Calculated properties

[DFT-PBEsol] trigonal magnesium silicon nitride [P3m1] (remark: without LO-TO splitting): top optical phonon = 1039 cm⁻¹ [observed: MgSiN2 (wurtzite-derived orthorhombic, Pna21): highest zone-centre phonon 1026 cm⁻¹ (powder, Raman)]
[HSE06@PBE] Mg3ZnO4 [Pm-3m]: computed band gap = 4.21 eV